* CdP2 (space group I4122): PBEsol a-axis lattice constant 7.671 angstrom, c-axis length 4.434 angstrom; vs experiment: a = 7.683, c = 4.46 Å (X-ray diffraction)
* MoN (space group P3m1): PBE a-axis lattice constant 2.874 angstrom, c-axis length 2.849 angstrom
* TaW (space group Pm): PBE a-axis lattice constant 3.231 angstrom, cell parameter along the b axis 4.619 angstrom, c-axis length 7.034 angstrom, D_calc 17.78 g/cm^3, average nearest-neighbor distance ⟨dNN⟩ 2.758 angstrom, average distance between Ta and its 8 nearest neighbours 2.819 angstrom
* PtSSe (space group P3m1): PBE+D3(BJ) a-axis lattice constant 3.675 angstrom, c-axis length 23.62 angstrom